## rhombohedral Sr3(BO3)2 (space group #167), NM calculation
r2SCAN results
volume: 13.5 Å³ per atom
expt.: Sr3(BO3)2 (R-3c): volume = 13.48 Å³/atom (diffraction)

## orthorhombic LuPSe (space group #62)
r2SCAN results
volume: 20.1 Å³ per atom

## Heusler Au2ZrIn (space group Fm-3m)
r2SCAN results
volume: 19.4 Å³ per atom
expt.: volume = 19.05 Å³/atom (diffraction)

## orthorhombic YZn3P3 (space group #63), NM calculation
r2SCAN results
volume: 19.3 Å³ per atom

## tetragonal Zr3Tc2Tl (space group #123)
r2SCAN results
volume: 19.4 Å³ per atom

## tetragonal KCdAs (space group #129)
r2SCAN results
volume: 27.5 Å³ per atom

## monoclinic BiInS2 (space group #14), NM calculation
r²SCAN+rVV10 results
volume: 26.4 Å³ per atom

## cubic Ta (space group #229), NM calculation
r2SCAN results
volume: 18.1 Å³ per atom
expt.: Ta (Im-3m): volume = 18.06 Å³/atom (diffraction)